Calculated properties

ordered Ba$_{0.5}$Ca$_{0.5}$SbN (P-4m2) by r²SCAN → ΔH$_f$ -0.37 eV/atom
BaAg$_2$Br$_8$ (I422), [110] axis strained uniaxially by -1% by r²SCAN (remark: doubtful: it relaxed to a cell whose proportions differ from the given one's by over 8%; without LO-TO splitting) → ω$_{max}$(Γ) 246 cm-1
RbAgGe$_2$ (P4/mmm) by r²SCAN → calculated energy gap 0.67 eV
ordered AlP$_{0.25}$As$_{0.5}$Sb$_{0.25}$ (Pmm2) by PET-MAD-S 1.6 (machine-learned potential) → ΔH$_f$ -0.52 eV/atom
ramsdellite TiO$_2$ (Pnma) by DD-RSH-CAM → calculated smallest valence-to-conduction band gap at the same k-point 5.379 eV; vs lab value: TiO2 (anatase, I41/amd): smallest direct gap 3.5 eV
SnPbCd$_2$SeTe$_3$ (Pm) by GGA-PBEsol → electron effective mass m* 0.11 m0
Ti$_2$NbV$_2$Fe (C2/m), biaxial ε$_∥$ = -3%, (100) plane by PET-OMat-S (machine-learned potential) → lowest zone-center optical phonon frequency (negative if imaginary) 110.5 cm-1
FeSi$_2$ (P4/mmm), [001] axis strained uniaxially by +2% by r²SCAN → atomic volume 12.4 Å3/atom; vs lab value: unstrained FeSi2 (P4/mmm): volume 12.47 Å³/atom (diffraction)
Pt2CuAl (P4/mmm) by r2SCAN-L → ΔH$_f$ -0.68 eV/atom
Ru (Fmm2) by EAM (force field) → atomic volume 13.4 Å3/atom; vs lab value: Ru (P63/mmc): volume 13.57 Å³/atom (diffraction)
Al$_2$B$_3$P$_5$ (Imm2) by PET-OMAD-S (machine-learned potential) → θ$_D$ from elastic constants 725.3 K
La$_2$CCl (R-3m) by MACE-MPA-0 (machine-learned potential) → atomic volume 23.7 Å3/atom; vs lab value: volume 23.54 Å³/atom (diffraction)